Simulation summary

## SrCa3Ir2Ag2N2 [Fmmm]
r2SCAN+SOC results
average volume per atom: 20.0 Å^3/atom

## IrRu7 [P4/mmm]
r2SCAN results
magnetization M: 0.86 Bohr magnetons per atom

## MnRbSb [P4/nmm]
r2SCAN+rVV10 results
theoretical lowest direct band-gap energy E_dir: 1.187 eV

## ordered Zr0.75Hf0.25Se0.5Te1.5 [P2/m]
mBEEF results
remark: doubtful: it includes the strain energy of another functional's geometry
ΔHf: -1.06 eV per atom

## W2Co3Ni3 [R32], +0.75% biaxial strain in the (0001) plane
MVS results
density of states within about 0.2 eV of the Fermi energy: 0.748 states/eV per atom

## GaMgB4 [P6/mmm]
HSE12 results
density of states within about 0.2 eV of the Fermi energy: 0.092 states/eV per atom

## Mn4WHf [F-43m]
HSE06 results
theoretical bandgap: 0.00 eV

## ordered Sc0.5Ga0.25Al0.25N [I-4], -1.5% uniaxial strain along [110]
evGW0@r2SCAN results
theoretical lowest direct band-gap energy E_dir: 4.248 eV

## hexagonal Sb2Te, -1.5% uniaxial strain along [11-20]
r2SCAN+D3(BJ) results
mean transverse strain ε_trans: 0.617 %

## ordered CsSn0.5Ge0.5I3 [R3m], +1% uniaxial strain along [11-20]
PBEsol results
theoretical bandgap: 0.21 eV
experimental value: CsSn0.5Ge0.5I3 (alloy, R3m): band gap = 1.5 eV (film, optical absorption)

## In3BN2P2 [P3m1], at 1.5 GPa
TM results
average volume per atom: 16.6 Å^3/atom

## monoclinic NbInO4, +1% biaxial strain in the (001) plane
r2SCAN results
average volume per atom: 12.3 Å^3/atom
experimental value: unstrained NbInO4 (P2/c): volume = 11.96 Å³/atom (diffraction)